Calculated properties

Cu3Nb2O8 [P-1] / r²SCAN+rVV10 / max. atomic moment 0.67 μB / μ<sub>0M</sub> 0.00 T / energetic preference for ferromagnetism over the lowest-lying alternative ordering -11 meV per magnetic atom [experimental value: ordered moment = 0.69 μB (triclinic, polar helicoidal magnetic phase, powder, for Cu, 1.6 K)]